K2Sb4S7 (C2/c): theory against experiment

Volume. Calculations give 27.98 Å³/atom with r2SCAN meta-GGA, 26.91 Å³/atom with r2SCAN+rVV10, 26.49 Å³/atom with DFT (PBEsol), 25.31 Å³/atom with HSE06+D3 and 26.45 Å³/atom with PET-OMAD-S (machine-learned potential). In the lab it is 27.20 Å³/atom (diffraction).